Compound & Symmetry & System & measured & Method & Remark & Result \\
\hline
Ba3 N2 O1 Zn1 & P4/mmm & - & - & PBEsol & - & formation enthalpy -1.1 eV atom⁻¹ \\
Au1 Bi1 Pt6 & Fm$\bar{3}$m & - & - & SCAN+rVV10 & - & DOS near E$_F$ (about ±0.2 eV) 0.793 states/eV per atom \\
CaY2SnO6 & R3 & +3% biaxial strain in the (10-10) plane & - & LDA & - & mean atomic volume 14 Å3/atom \\
HfSe & P-6m2 & on the lattice of TiSe & - & PET-OMat-S (machine-learned potential) & without LO-TO splitting & highest phonon wavenumber at q = 0 (without LO–TO splitting) 275 cm^-1 \\
CaB2SiO6 & R-3 & - & - & r2SCAN & without LO-TO splitting & highest phonon wavenumber at q = 0 (without LO–TO splitting) 1254 cm^-1 \\
Al1 Ba4 Zn1 & P4/mmm & - & - & PET-OMat-S (machine-learned potential) & - & mean atomic volume 44 Å3/atom \\
Li2TaNbO6 & Imm2 & - & - & r2SCAN & - & mean atomic volume 12 Å3/atom \\
Ag1 Al2 Cu1 Te4 & I$\bar{4}$ & +1% isotropic strain within the (100) plane & - & optB88-vdW & - & elastic strain energy 1.036 meV per atom; mean in-plane stress σ$_∥$ (positive = tensile) 0.539 GPa \\
Hf1 Ru2 Sn2 Zr1 & P$\bar{4}$m2 & - & - & PET-OMAD-S (machine-learned potential) & - & arithmetic mean of the Voigt and Reuss shear moduli 23.30 GPa; Young's modulus (Voigt–Reuss–Hill average) 65.96 GPa; elastic stiffness coefficient c$_{11}$ 161.1 GPa; elastic stiffness coefficient c$_{12}$ 126.2 GPa; elastic stiffness coefficient c$_{13}$ 102.3 GPa; elastic stiffness coefficient c$_{33}$ 186.3 GPa \\
KBeAs & P-6m2 & on the lattice of KBeP & - & vdW-DF2 & - & min. optical phonon freq. at Γ (imag. as negative) 112.4 cm^-1 \\
Au2 In1 Sb1 & R$\bar{3}$m & - & - & BEEF-vdW & - & calculated electronic band gap 0.0 eV \\
Ga2AlPAs2 & P3m1 & - & - & SevenNet-l3i5 (machine-learned potential) & - & mean atomic volume 23 Å3/atom \\
Ba2 Cu3 Ga1 & Pmm2 & - & - & r2SCAN & - & formation enthalpy -0.1 eV atom⁻¹ \\
Hf3Rh2Cu & P4/mmm & - & - & r2SCAN & - & theoretical density 13.07 g cm⁻³; ⟨d$_{NN}$⟩ 2.804 Å; length of lattice vector a 3.264 Å; unit-cell parameter c 9.597 Å; mean Rh-site bond distance (CN = 8) 2.811 Å \\
Ga1 Mg1 Ni2 & P4/mmm & - & - & vdW-DF-cx & - & formation enthalpy -0.3 eV atom⁻¹ \\
Bi4 S7 Sn1 & P$\bar{3}$m1 & - & - & r2SCAN+rVV10 & doubtful & orientationally averaged effective hole mass (harmonic average) 0.687 mₑ \\
Al1 Pd2 Y1 & R$\bar{3}$m & - & - & PBEsol & - & electrical resistivity at 300 K 12 μΩ cm \\
α-cristobalite SiO$_2$ & - & +1% (001) biaxial strain, out-of-plane dimension fixed & unstrained SiO2 (P42/mnm): optical gap 8.75 eV (single crystal, 290 K, optical absorption threshold) & GW (G₀W₀@HSE06) & - & calculated smallest valence-to-conduction band gap at the same k-point 9.103 eV \\
Al1 As1 Ga3 N3 & Cm & - & - & r2SCAN & - & DOS near E$_F$ (about ±0.2 eV) 0.032 states/eV per atom \\
Ni2 Sc1 Zr1 & P4/mmm & - & - & r2SCAN+rVV10 & - & formation enthalpy -0.4 eV atom⁻¹ \\
As2 Li2 Mg1 Zn1 & P$\bar{4}$m2 & superlattice period 1 + 1 & - & PBEsol & - & formation enthalpy -0.6 eV atom⁻¹ \\
Ca1 Ga1 Ir1 Mg1 & R3m & - & - & PBEsol & - & elastic stiffness coefficient c$_{13}$ 24.14 GPa; elastic stiffness coefficient c$_{33}$ 71.43 GPa; elastic stiffness coefficient c$_{44}$ 14.59 GPa; direction-averaged ω$_p$ 4.391 eV; ω$_p$ (basal plane) 5.057 eV; ħω_p,c 2.583 eV \\
Ag3 Al5 & P$\bar{6}$m2 & - & - & rSCAN & doubtful & DOS near E$_F$ (about ±0.2 eV) 0.318 states/eV per atom \\
Al1 Fe1 Ge1 & P4/nmm & under +6.75% shear between [110] and [001] & - & r2SCAN & - & ⟨d$_{NN}$⟩ 2.425 Å; shortest Fe–neighbor distance in the first coordination shell 2.410 Å; longest Fe–X distance (X = first-shell neighbor) 2.813 Å \\
Co1 Mn1 & Pmma & -0.5% isotropic strain within the (001) plane & - & r2SCAN & - & DOS near E$_F$ (about ±0.2 eV) 0.801 states/eV per atom; average Fermi velocity 3.198 10⁵ m/s; elastic strain energy 0.978 meV per atom; mean in-plane stress σ$_∥$ (positive = tensile) -3.380 GPa \\
Hf1 Mn3 P2 & I4mm & - & - & r2SCAN & - & min. optical phonon freq. at Γ (imag. as negative) 121.7 cm^-1 \\
YSc4InN6 & P-3m1 & - & - & r2SCAN-L & - & effective mass of electrons 0.37 mₑ \\
Cu2 S4 Sn1 Zn1 & I$\bar{4}$ & - & volume 20.02 Å³/atom (293 K, diffraction) & MACE-MPA-0 (machine-learned potential) & - & mean atomic volume 20 Å3/atom \\
Ag1 In1 Sn1 & I4mm & - & - & PBEsol & doubtful & DOS near E$_F$ (about ±0.2 eV) 0.460 states/eV per atom; average Fermi velocity 10.56 10⁵ m/s \\
Al1 Cu2 Ga1 Se2 Te2 & C2 & - & - & HLE16 & - & orientationally averaged effective hole mass (harmonic average) 0.457 mₑ \\
CsIF6 & R-3 & +2% biaxial strain in the (10-10) plane & - & PET-MAD-S 1.6 (machine-learned potential) & - & elastic strain energy 1.443 meV per atom; mean in-plane stress σ$_∥$ (positive = tensile) 0.586 GPa \\
Cl3 I3 In2 K1 Y1 & P1 & - & - & HSE06 & doubtful: the cell and its end members may not have kept one structure & mixing enthalpy with respect to R3 KYIn$_2$Cl$_6$ and R3 KYIn$_2$I$_6$ 0.148 meV per atom \\